Na2BaFeV2O8 (P-3m1): calculated and measured properties

### Lattice constant a
| source | value | notes |
|---|---|---|
| r2SCAN meta-GGA | 5.57 Å | calculated |
| experiment | 5.573 Å | 293 K, diffraction |

### Lattice constant c
| source | value | notes |
|---|---|---|
| r2SCAN meta-GGA | 7.002 Å | calculated |
| experiment | 7.103 Å | 293 K, diffraction |

### Volume
| source | value | notes |
|---|---|---|
| MACE-MPA-0 (machine-learned potential) | 14.52 Å³/atom | calculated |
| GGA-PBEsol | 13.23 Å³/atom | calculated |
| r2SCAN+U | 13.71 Å³/atom | calculated |
| r2SCAN meta-GGA | 13.44 Å³/atom | calculated |
| experiment | 13.65 Å³/atom | 293 K, diffraction |